{"compound": "Mo3Pt5", "space_group": "#25", "method": "optB88-vdW", "theoretical E_g [eV]": 0.00}
{"compound": "CrO4W", "space_group": "#2", "method": "optPBE-vdW", "theoretical E_g [eV]": 0.00}
{"compound": "Ba2HfOS3", "space_group": "#71", "system": "biaxially strained by +1% in the (001) plane", "method": "GW (G0W0@r2SCAN)", "theoretical E_g [eV]": 3.14}
{"compound": "C10H5ClO3", "space_group": "#2", "system": "at a pressure of 6 GPa", "method": "r2SCAN+D3(BJ)-ATM", "theoretical E_g [eV]": 2.32}
{"compound": "AlCuPt2W2", "space_group": "#11", "system": "biaxially strained by -1% in the (001) plane", "method": "DFT (r2SCAN)", "theoretical E_g [eV]": 0.00}
{"compound": "CsI3Pb", "space_group": "#63", "system": "using the TlPbI3 cell parameters", "method": "HSE06@PBE", "theoretical E_g [eV]": 2.84}
{"compound": "Co5Sb5V4", "space_group": "#82", "system": "under biaxial strain of +2% in the (100) plane, other dimensions fixed", "method": "DFT (r2SCAN)", "theoretical E_g [eV]": 0.84}
{"compound": "AgZn5", "space_group": "Cmmm", "system": "-1.2% biaxial strain in the (001) plane", "method": "DFT (PBEsol)", "theoretical E_g [eV]": 0.00}
{"compound": "CoHfNiSi3", "space_group": "#160", "system": "biaxially strained by +1% in the (0001) plane", "method": "DFT (r2SCAN)", "theoretical E_g [eV]": 0.00}
{"compound": "CaO3Tl", "space_group": "#221", "method": "hybrid DFT (HSE06)", "theoretical E_g [eV]": 0.00}
{"compound": "O3SnSr", "space_group": "#74", "system": "[010] axis strained uniaxially by +3.6%", "method": "PBEsol+D3(BJ)", "theoretical E_g [eV]": 1.55, "measured": "unstrained O3SnSr (Pnma): band gap = 3.9 eV (powder, 295 K, UV-Vis-NIR reflectance)"}
{"compound": "Ge3Se5Sn3Te", "space_group": "#99", "method": "GW (G0W0@r2SCAN)", "theoretical E_g [eV]": 0.33}
{"compound": "O6Se2Zr", "space_group": "#164", "system": "biaxially strained by -3% in the (0001) plane", "method": "HSE06+D3", "remark": "doubtful: it relaxed to a cell whose proportions differ from the given one's by over 8%", "theoretical E_g [eV]": 5.62}
{"compound": "Ga4SSe3", "space_group": "#1", "system": "Cm ordering, 39% unlike pairs", "method": "DFT-LDA", "theoretical E_g [eV]": 1.05}
{"compound": "AlCuLa", "space_group": "#187", "method": "DFT-LDA", "theoretical E_g [eV]": 0.00}
{"compound": "tetragonal AuBr3Cs perovskite", "space_group": "#139", "system": "under biaxial strain of -2.4% in the (001) plane, other dimensions fixed", "method": "HSE06@PBE", "theoretical E_g [eV]": 0.74, "measured": "unstrained AuBr3Cs (distorted perovskite, I4/mmm): optical gap = 1.6 eV (optical reflectivity)"}